First-principles data

At the r2SCAN meta-GGA level, Dy3Cu2Ga3 (Cmcm) shows a shear modulus of 46.9 GPa and a modulus of elasticity in tension of 119 GPa.
According to r2SCAN meta-GGA, monoclinic O5 Ru2 (C2/c, #15) has a shear modulus of 97 GPa and a modulus of elasticity in tension of 245 GPa.
At the r2SCAN meta-GGA level, monoclinic C5 Ti6 (C2/m, #12) shows a shear modulus of 173 GPa and a modulus of elasticity in tension of 409 GPa.
In the lab, ZnS (P63mc) shows a shear modulus of 33.3 GPa (single crystal) and a Young's modulus of 87.3 GPa (single crystal). At the r2SCAN meta-GGA level, 2H-zinc monosulfide shows a shear modulus of 35 GPa and a modulus of elasticity in tension of 92 GPa.
At the r2SCAN meta-GGA level, monoclinic Ir1 Mn3 Sc2 (C2/m, #12) shows a shear modulus of 67 GPa and a modulus of elasticity in tension of 166 GPa.
At the r2SCAN meta-GGA level, orthorhombic Co1 Ti5 (Cmcm, #63) shows a shear modulus of 48 GPa and a modulus of elasticity in tension of 128 GPa.
At the r2SCAN meta-GGA level, rhombohedral H1 N1 V2 (R-3m, #166) shows a shear modulus of 141 GPa and a modulus of elasticity in tension of 360 GPa.
At the r2SCAN meta-GGA level, monoclinic Ag1 Ga1 Mg1 Te3 (Cc, #9) shows a shear modulus of 15 GPa and a modulus of elasticity in tension of 41 GPa.
At the r2SCAN+U level, orthorhombic Mn11 O16 Zn1 (C222, #21) shows a shear modulus of 53 GPa and a modulus of elasticity in tension of 141 GPa.
According to r2SCAN meta-GGA, orthorhombic Cu1 Sc2 Si3 (Fmmm, #69) has a shear modulus of 74 GPa and a modulus of elasticity in tension of 182 GPa.
At the r2SCAN meta-GGA level, orthorhombic Ni1 Sc1 Si3 (Cmmm, #65) shows a shear modulus of 88 GPa and a modulus of elasticity in tension of 216 GPa.
At the DFT (PBEsol) level, orthorhombic B4 Fe2 Mn1 (Immm, #71) shows a shear modulus of 169 GPa and a modulus of elasticity in tension of 429 GPa.
According to r2SCAN meta-GGA, Ti2O(PO4)2·2H2O (P-1) has a shear modulus of 28 GPa and a modulus of elasticity in tension of 72 GPa.
At the r2SCAN meta-GGA level, tetragonal titanium diantimonide (I4/mcm, #140) shows a shear modulus of 55 GPa and a modulus of elasticity in tension of 139 GPa.
According to r2SCAN meta-GGA, monoclinic dialuminum triselenide (Cc, #9) has a shear modulus of 22.8 GPa and a modulus of elasticity in tension of 55.7 GPa.
At the r2SCAN meta-GGA level, O3-NaScO2 shows a shear modulus of 81.5 GPa and a modulus of elasticity in tension of 198 GPa.
At the r2SCAN meta-GGA level, monoclinic magnesium pyrovanadate (C2/c, #15) shows a shear modulus of 35 GPa and a modulus of elasticity in tension of 88 GPa.
According to r2SCAN meta-GGA, orthorhombic H3 Li1 Pt1 (Cmcm, #63) has a shear modulus of 15 GPa and a modulus of elasticity in tension of 37 GPa.
According to r2SCAN meta-GGA, monoclinic KC3O5N4H (P2_1/c, #14) has a shear modulus of 7 GPa and a modulus of elasticity in tension of 20 GPa.
At the r2SCAN meta-GGA level, trigonal Ba1 O6 Sn1 Te1 (P312, #149) shows a shear modulus of 41 GPa and a modulus of elasticity in tension of 108 GPa.
At the r2SCAN meta-GGA level, TaFeB (P-62m) shows a shear modulus of 187 GPa and a modulus of elasticity in tension of 454 GPa.
According to r2SCAN+U, rhombohedral Li4 Mn3 O8 (R-3m, #166) has a shear modulus of 61 GPa and a modulus of elasticity in tension of 155 GPa.
According to r2SCAN+rVV10, tetragonal Al2 Ge1 Te1 (I-42d, #122) has a shear modulus of 33 GPa and a modulus of elasticity in tension of 82 GPa.
At the r2SCAN+rVV10 level, trigonal Ge4 Ir1 (P3_121, #152) shows a shear modulus of 70 GPa and a modulus of elasticity in tension of 177 GPa.